First-principles data

At the DFT (PBEsol) level, CuKO (space group I4/mmm) shows a V/N of 19 Å^3/atom. Experiment gives CuKO (I4/mmm) a volume of 19.82 Å³/atom (diffraction).

At the HSE03 level, spinel Co2CuSe4 (space group Fd-3m) shows a calculated bandgap of 0.0 eV.

According to MACE-MPA-0 (machine-learned potential), SnTi2Ba3O9 (space group Cmmm) (+2% isotropic strain within the (001) plane) has a V/N of 14 Å^3/atom.

According to DFT-LDA, In2Cu3Ni3 (space group R-3m) (remark: doubtful: it includes the strain energy of another functional's geometry) has a ΔE_f of 0.0 eV atom⁻¹.

According to DFT (PBE), SnAu2InAg (space group P3m1) (+2.4% isotropic strain within the (10-10) plane) (remark: doubtful) has a total energy per atom referenced to zero strain of 2.615 meV atom⁻¹.

At the optB88-vdW level, CsCl-type NiAl (cell parameters taken from AlCu) shows a net magnetization of 0.0 μ_B/atom.

At the HSE06@PBE level, ordered Sn0.5Ge1.5SiN4 (space group Pm) (+1.5% isotropic strain within the (001) plane) shows a calculated bandgap of 3.8 eV.

At the DFT (PBEsol) level, Pt2Si (diplatinum silicide) (space group I4/mmm) (uniaxial [100] strain of +3.6%) shows a V/N of 15 Å^3/atom. In the lab, unstrained Pt2Si (I4/mmm) shows a volume of 15.49 Å³/atom (diffraction).

According to PBE+U, CoPdK3O4 (space group Cmcm) has an a of 6.158 Å, a cell length b of 9.399 Å and a lattice constant c of 11.05 Å.

According to PET-OMat-S (machine-learned potential), GaAlN2 (space group P3m1) (-3.6% biaxial strain in the (0001) plane, other dimensions held) has a total energy per atom referenced to zero strain of 45.99 meV atom⁻¹ and an average of the two in-plane principal stresses (tension taken as positive) of -19.75 GPa.

At the EAM (force field) level, Ti2Ag (space group I4/mmm) (+3% uniaxial strain along [110]) shows a total energy per atom referenced to zero strain of 2.034 meV atom⁻¹ and a uniaxial stress σ (positive in tension) of 1.261 GPa.

At the DFT (PBE) level, ScAgTl4H8 (space group Cmmm) shows a calculated density of 6.679 g cm⁻³, an average nearest-neighbor distance of 2.082 Å, an a of 7.309 Å, a cell length b of 8.456 Å, a lattice constant c of 7.871 Å and a mean bond length between the Sc site and its 4 nearest neighbours of 1.982 Å.

At the HSE06 hybrid DFT level, Pb2F2ClBr (space group P4mm) (uniaxial [100] strain of +3%) shows a calculated smallest direct gap of 4.045 eV.

At the DFT (PBEsol) level, Ti2WHfO8 (space group Pmm2) (+1.5% isotropic strain within the (001) plane) shows a V/N of 17 Å^3/atom.

According to DFT-LDA, In2NSb (space group P3m1) has a N(E) within ~0.2 eV of E_F of 0.369 states/eV per atom and a mean magnitude of the group velocity on the Fermi surface of 4.847 10⁵ m/s.

At the PBE+D3(BJ) level, MoW2S3Se3 (space group Cm) (-1.6% isotropic strain within the (001) plane) shows a total energy per atom referenced to zero strain of 5.090 meV atom⁻¹ and an average of the two in-plane principal stresses (tension taken as positive) of -2.645 GPa.

According to DFT (PBEsol), CuMg (space group Pm-3m) (remark: without LO-TO splitting) has an ω_max(Γ) of 246 cm⁻¹.

At the MACE-MPA-0+D3(BJ) (machine-learned potential) level, Li3NO4 (space group Pnma) shows a V/N of 9 Å^3/atom.

At the DFT (PBEsol) level, ordered Mg0.5Zn0.5SiO3 (space group R3) shows an a of 4.754 Å, a lattice constant c of 13.70 Å, a calculated density of 4.494 g cm⁻³, an average nearest-neighbor distance of 1.818 Å, a d_min(O–first shell) of 1.766 Å and a distance from O to its farthest first-shell neighbor of 2.004 Å.

According to DFT (PBEsol), Co5Ni3SiGe3 (space group P3m1) (at 4 GPa) has a V/N of 11 Å^3/atom.

At the DFT (PBEsol) level, GaAuScY (space group P-43m) (+0.8% isotropic strain within the (001) plane) shows a total energy per atom referenced to zero strain of 0.443 meV atom⁻¹ and an average of the two in-plane principal stresses (tension taken as positive) of 0.367 GPa.

At the HSE03 level, rutile nickel(II) fluoride shows a calculated smallest direct gap of 5.584 eV and a largest local magnetic moment (spin contribution) of 1.791 μB. As measured, NiF2 (P42/mnm) has a band gap of 9.0 eV and an ordered moment of 2 μB (tetragonal, for Ni, 23 K).

At the DFT (PBEsol) level, SnSi2C3 (space group Imm2) (remark: without LO-TO splitting) shows an ω_max(Γ) of 825 cm⁻¹.

According to DFT (PBEsol), VScSiGe (space group Pmc21) (-1.6% isotropic strain within the (100) plane) has an a of 3.748 Å, a cell length b of 4.985 Å, a lattice constant c of 6.561 Å, a calculated density of 5.327 g cm⁻³, an average nearest-neighbor distance of 2.509 Å and a d_min(Sc–first shell) of 2.555 Å.

At the PET-MAD-S 1.6 (machine-learned potential) level, Ga3Te2S (space group P-3m1) (ordering with P-3m1 symmetry, 33% of pairs unlike) shows a V/N of 23 Å^3/atom.

At the TPSS level, MoZrN2 (space group P-3m1) shows a V/N of 11 Å^3/atom.

At the DFT (PBE) level, PtSiCSn (space group P3m1) (at 3 gigapascals) shows a V/N of 16 Å^3/atom.

According to SevenNet-l3i5 (machine-learned potential), ordered Sc0.5In0.25Al0.25N (space group P2/m) ([100], [010] shear strain component = +1.8%) has a total energy per atom referenced to zero strain of 1.061 meV atom⁻¹ and a shear stress of 1.681 GPa.

According to PET-OMat-S (machine-learned potential), ordered Ge0.5Si0.5O2 (space group P21) (-3.6% isotropic strain within the (100) plane) has a V/N of 14 Å^3/atom.

According to DFT (PBEsol), Mn2SeTe (space group C222) (-1% uniaxial strain along [001]) has a net magnetization of 0.0 μ_B/atom.

At the MS2 level, ordered YIn0.5Ga0.5O3 (space group P-6m2) (at 4 gigapascals) shows a calculated smallest direct gap of 3.063 eV.

At the r2SCAN meta-GGA level, HfGe2 (hafnium digermanide) (space group Cmcm) (+0.5% isotropic strain within the (001) plane) shows a V/N of 18 Å^3/atom. As measured, unstrained HfGe2 (Cmcm) has a volume of 18.03 Å³/atom (diffraction).